{"compound": "TiO2-II", "space_group": "Pbcn, orthorhombic", "system": "oxygen-site nitrogen (N_O), 1 in 16", "method": "DFT-PBEsol", "total magnetization of the cell [Bohr magnetons]": 1, "maximum site-projected spin moment [Bohr magnetons]": 0.540}
{"compound": "lautite (CuAsS)", "system": "(100) slab, 22.5 Å film", "method": "PET-OMAD-S (machine-learned potential)", "E_surf [J m⁻²]": 0.43}
{"compound": "BAs", "space_group": "P-6m2", "system": "sheet, 4 layers", "method": "DFT-PBE", "remark": "doubtful", "E_vac − E_VBM [eV]": 4.99}
{"compound": "trigonal NbScS2Se2", "space_group": "P3m1, trigonal", "system": "selenium-site iodine (I_Se) (next to 3 Nb), 1 in 8", "method": "DFT (LDA)", "N(E) within ~0.4 eV of E_F [states/eV per atom]": 0.565}
{"compound": "monoclinic W3Ge2Si4(100)", "space_group": "C2/m, monoclinic", "system": "12.0 Å film", "method": "DFT-PBE", "E_surf [J m⁻²]": 2.07}
{"compound": "monoclinic NiPtCo", "space_group": "P2/m, monoclinic", "method": "PET-OMat-S (machine-learned potential)", "volume [A^3/atom]": 12.6}
{"compound": "rhombohedral ordered AlAs0.5Sb0.5(11-20)", "space_group": "R3m, rhombohedral", "system": "12.7 Å film", "method": "DFT-PBEsol", "remark": "doubtful: it includes the strain energy of another functional's geometry", "E_surf [J m⁻²]": 0.63}
{"compound": "WZ AlAs", "system": "arsenic-site tellurium (Te_As), 1 in 18", "method": "DFT (LDA)", "remark": "doubtful", "ΔE_sub [eV]": 1.23}
{"compound": "rhombohedral ordered InSe0.5S0.5", "space_group": "R3m, rhombohedral", "method": "DFT (LDA)", "calculated bandgap energy [eV]": 0.32}
{"compound": "hexagonal MoSSe", "space_group": "P-6m2, hexagonal", "system": "neutral hydrogen interstitial defect (H_i), 24-atom cell, from the pure elements", "method": "SevenNet-l3i5+D3(BJ) (machine-learned potential)", "defect formation enthalpy ΔH_f [eV]": 1.79}
{"compound": "orthorhombic NbTaLi2O6", "space_group": "Amm2, orthorhombic", "method": "DFT-PBE", "a [Å]": 5.675, "b-axis length [Å]": 6.635, "c-axis length [Å]": 7.630, "D_calc [g/cm³]": 4.436, "nearest-neighbor distance averaged over all atoms [Å]": 1.912, "mean nearest-neighbour (NN) distance of lithium for a coordination number of 4 [Å]": 2.032}
{"compound": "rhombohedral ordered In0.5Ga0.5Se", "space_group": "R3m, rhombohedral", "system": "atomically thin sheet, 2 layers", "method": "PBEsol+D3(BJ)", "remark": "doubtful", "electron affinity χ [eV]": 4.13}
{"compound": "CoGa3", "space_group": "P42/mnm", "system": "(100) surface, 9.4 Å film", "method": "DFT-PBE", "N(E) within ~0.2 eV of E_F [states/eV per atom]": 0.552}
{"compound": "orthorhombic BaLi2Si(100)", "space_group": "Pmmn, orthorhombic", "system": "7.0 Å film", "method": "PW91", "remark": "doubtful: it includes the strain energy of another functional's geometry", "E_surf [J m⁻²]": 0.79}
{"compound": "rhombohedral B8N4AsP3", "space_group": "R3m, rhombohedral", "method": "SevenNet-0 (machine-learned potential)", "bulk elastic modulus [GPa]": 252}
{"compound": "orthorhombic Al2Ga2InP5(100)", "space_group": "Imm2, orthorhombic", "system": "3.9 Å film", "method": "DFT (LDA)", "E_vac − E_VBM [eV]": 5.62}
{"compound": "trirutile Fe2TeO6(001)", "system": "9.0 Å film", "method": "PBE+U", "remark": "not the ground state", "calculated bandgap energy [eV]": 0.19}
{"compound": "hexagonal ordered Sn0.5Ge0.5", "space_group": "P63mc, hexagonal", "method": "DFT (LDA)", "volume [A^3/atom]": 27.6}
{"compound": "orthorhombic Pt2NbSi3", "space_group": "Pmc21, orthorhombic", "system": "neutral silicon monovacancy (V_Si) (next to 4 Nb and 2 Pt), 24-atom cell", "method": "DFT-r2SCAN", "N(E) within ~0.4 eV of E_F [states/eV per atom]": 0.409}
{"compound": "trigonal ordered GeS1.75Se0.25", "space_group": "P3m1, trigonal", "method": "PET-OMAD-S+D3(BJ) (machine-learned potential)", "bulk elastic modulus [GPa]": 49}
{"compound": "SnPtSe4", "space_group": "C2/m", "system": "sheet, 1 layer", "method": "PBE+rVV10L", "remark": "doubtful: it includes the strain energy of another functional's geometry", "cleaving energy [J m⁻²]": 0.23}
{"compound": "monoclinic ordered Mg0.5Zn0.5O", "space_group": "Cm, monoclinic", "method": "DFT-r2SCAN", "calculated maximum gap around the Fermi energy [eV]": 2.245, "calculated energy separation between the highest filled and lowest empty states [eV]": 2.245, "measured": "Mg0.5Zn0.5O (alloy, P63mc): band gap 4.5 eV (film)"}
{"compound": "HfZrBr4Cl4", "space_group": "P2", "method": "DFT-r2SCAN", "remark": "doubtful: it includes the strain energy of another functional's geometry", "enthalpy of formation [eV per atom]": -1.94}
{"compound": "monoclinic NbScS4", "space_group": "P2/m, monoclinic", "method": "PBE+D3(BJ)", "a [Å]": 5.543, "b-axis length [Å]": 3.485, "c-axis length [Å]": 6.134, "D_calc [g/cm³]": 3.729, "nearest-neighbor distance averaged over all atoms [Å]": 2.457, "lattice angle β of the conventional cell [°]": 90.05}
{"compound": "HfZr2TiSi4", "space_group": "Pm", "system": "neutral Ti-on-Zr antisite (site 2 of 2), 32-atom cell", "method": "DFT-r2SCAN", "N(E) within ~0.4 eV of E_F [states/eV per atom]": 0.321}
{"compound": "monoclinic NiRuSi2", "space_group": "P21, monoclinic", "method": "PET-OMat-S (machine-learned potential)", "Hill-averaged shear modulus G_H [GPa]": 92.66, "E_VRH [GPa]": 242.5, "Poisson's ratio ν_H in the Hill approximation": 0.309, "longitudinal wave velocity of the polycrystalline aggregate [km s⁻¹]": 6.766, "shear sound speed (polycrystalline) [km s⁻¹]": 3.559, "Θ_D (elastic) [K]": 513.9}
{"compound": "monoclinic Sr3P4", "space_group": "Cc, monoclinic", "system": "phosphorus-site germanium (Ge_P) (8-fold site), 1 in 16", "method": "DFT-PBEsol", "a [Å]": 5.803, "b-axis length [Å]": 17.23, "c-axis length [Å]": 7.679, "average of the 2 shortest interatomic distances from the doping site [Å]": 2.369, "per-atom volume change ΔV/V_0 [%]": 1.219}
{"compound": "cubic In3Mg(111)", "space_group": "Pm-3m, cubic", "system": "10.7 Å film", "method": "PBEsol+D3(BJ)", "WF [eV]": 3.90}
{"compound": "trigonal Al3Ga5N3Sb4As", "space_group": "P3m1, trigonal", "method": "SevenNet-0 (machine-learned potential)", "frequency of the highest optical mode at Γ in the computed cell [cm⁻¹]": 608.7}
{"compound": "HfZrGe2O8", "space_group": "I-4", "system": "neutral Ge vacancy (site 2 of 2), 24-atom cell", "method": "DFT-PBE", "total magnetization of the cell [Bohr magnetons]": 3.999, "maximum site-projected spin moment [Bohr magnetons]": 0.589}
{"compound": "rhombohedral TiZnSb2", "space_group": "R3m, rhombohedral", "system": "atomically thin sheet, 2 layers", "method": "optB88-vdW", "remark": "doubtful: the gap is so narrow that the bands may be crossed or inverted", "calculated direct band gap [eV]": 0.678}
{"compound": "monoclinic HfSi2N4", "space_group": "Pm, monoclinic", "method": "optB86b-vdW", "calculated bandgap energy [eV]": 2.45}